formula; space group; system; experiment; functional; bulk modulus [GPa]
rocksalt barium monotelluride; -; pressure: 3 GPa; BaTe (Fm-3m) at ambient pressure: bulk modulus = 29.4 GPa; GGA-PBEsol; 45
L10 PdCd; -; -; -; r²SCAN; 130
orthorhombic WTiCSi; Pmm2; -; -; PET-OMat-S (machine-learned potential); 191
trigonal GaBNP; P3m1; -; -; PET-OMAD-S (machine-learned potential); 160
marcasite FeS2; Pnnm; -; bulk modulus = 146.5 GPa (powder, high-pressure X-ray diffraction); GGA-PBEsol; 174
tetragonal Na2HgO2; I4/mmm; biaxially strained by -3% in the (001) plane; -; GGA-PBEsol; 59
WC-type tantalum(IV) carbide; -; -; TaC (Fm-3m): bulk modulus = 330 GPa (298 K, isothermal); PET-OMAD-S (machine-learned potential); 271
rock-salt LaAs; Fm-3m; -; bulk modulus = 92 GPa; r²SCAN; 70
cubic CdIn2; Fm-3m; -; -; GGA-PBEsol; 43
niobium iron antimonide half-Heusler; -; pressure: 12 GPa; -; GGA-PBEsol; 236
TaNbRu2; P4/mmm; -; -; MACE-MPA-0 (machine-learned potential); 202
delafossite copper(I) gallium oxide; R-3m; -; bulk modulus = 202 GPa (delafossite, powder); GGA-PBEsol; 167